DFT results

| Formula | Space group | Functional | Theoretical smallest direct band-gap energy Eg,dir [eV] | ρ_calc [g/cc] | Formation energy with respect to competing phases [meV/atom] | experiment |
|---|---|---|---|---|---|---|
| CaAl2S4 | I-4, No. 82 | HSEsol | 5.06 | 2.36 | 56 | CaAl2S4 (Fddd): optical gap 4.83 eV (at 13 K, by optical absorption, on a single crystal) |